* InN (space group P-6m2): GFN1-xTB (tight binding) volume 15.2 Å³/atom; vs experiment: InN (P63mc): volume 15.39 Å³/atom (diffraction)
* Al₂As₃Ga₄P₃ (space group Cm), under uniaxial strain of +2% in the [010] direction: PBE volume 22.5 Å³/atom
* Hg₆SSe₅ (space group Cm): optB88-vdW volume 30.5 Å³/atom
* Cu₃NiRu (space group I4mm), under biaxial strain of -0.8% in the (110) plane: PET-OMat-S (machine-learned potential) volume 12.0 Å³/atom